| Formula | Space group | Case | Theory | Remark | Calculated smallest direct gap [eV] | measured |
|---|---|---|---|---|---|---|
| Ca4P2O | I4/mmm | +1.12% shear strain between [001] and [110] | DFT (PBEsol) | - | 1.378 | - |
| cubic CsO₄Cl | - | +2.4% biaxial strain in the (001) plane, other dimensions held | PBE0@PBE | - | 7.846 | - |
| alpha-SeBr | - | at 2 GPa | DFT-LDA | - | 1.218 | - |
| Sr2Zr2OSe5 | Amm2 | at 1.5 GPa | r2SCAN meta-GGA | - | 0.432 | - |
| trigonal AlGaN₂ | P3m1, no. 156 | - | GW (G0W0@LDA) | - | 4.124 | - |
| monoclinic Ga₂In₂AsSb₃ | Cm, no. 8 | +1.5% biaxial strain in the (001) plane | PBE0 | - | 0.761 | - |
| rutile SnO₂ | P4₂/mnm, no. 136 | -1% biaxial strain in the (001) plane | DFT (PBEsol) | - | 0.473 | SnO2 (P42/mnm): band gap = 3.6 eV (n-type) |
| SiGeO4 | I41md | -1% uniaxial strain along [001] | HSE06@PBE | - | 5.136 | - |
| tetragonal InSc₂YN₄ | I4̄m2, no. 119 | - | HSEsol | - | 1.792 | - |
| monoclinic Bi₃Tl₂LiSe₆ | C2/m, no. 12 | +0.75% biaxial strain in the (010) plane | HSE06@PBE | - | 1.117 | - |
| Li3Te4TaO12 | P1 | -2.25% biaxial strain in the (001) plane | DFT (PBEsol) | - | 3.036 | - |
| T1-phase NbNaO₃ | - | -4.5% biaxial strain in the (001) plane | DFT (PBE) | - | 1.852 | unstrained NbNaO3 (Pbcm): smallest direct gap = 4.45 eV (295 K, spectroscopic ellipsometry) |
| orthorhombic VTaO₅ | Pmm2, no. 25 | - | HSE06 hybrid DFT | - | 2.632 | - |
| cubic SrTiO3 | Pm-3m | started as Pm-3m | GW (G0W0@PBE) | - | 3.664 | smallest direct gap = 3.75 eV (perovskite, ellipsometry) |
| CsCl-type TlI | - | - | WC | - | 1.724 | TlI (Cmcm): band gap = 2.87 eV (single crystal, 2 K, polarised reflectance) |
| monoclinic TaYO₄ | P2₁, no. 4 | +1.6% biaxial strain in the (001) plane | DFT (PBE) | - | 3.259 | unstrained TaYO4 (C2/c): band gap = 5.0 eV (transmittance) |
| tetragonal MoCaBa₂O₆ | I4/m, no. 87 | - | PBE+U | - | 2.276 | - |
| orthorhombic Sn₃SiO₈ | Cmmm, no. 65 | +2% biaxial strain in the (100) plane | PBE+D3(BJ) | - | 0.403 | - |
| TlSe-type InTe | - | -2.25% uniaxial strain along [110] | BLYP | - | 0.531 | unstrained InTe (tetragonal TlSe-type, I4/mcm): band gap = 0.4 eV (77 K, scanning tunnelling spectroscopy) |
| tetragonal Al₂GaYN₄ | P4̄2m, no. 111 | on the lattice of ScGaAl2N4 | DFT (PBEsol) | - | 2.916 | - |
| monoclinic SnMg₄SiO₈ | P2/m, no. 10 | - | PBE+D3 | - | 3.388 | - |
| orthorhombic PbTiSr₂O₆ | Amm2, no. 38 | at 9 GPa | DFT (PBE) | - | 1.988 | - |
| monoclinic BaLiB₃S₆ | Cc, no. 9 | +2% biaxial strain in the (001) plane | HSE06@PBE | - | 4.014 | - |
| monoclinic Sn₃GeSe₈ | P2/m, no. 10 | +1% uniaxial strain along [100] | HSE06@PBE | doubtful: the step to a band edge, which was taken from another method's bands, may not hold here | 0.887 | - |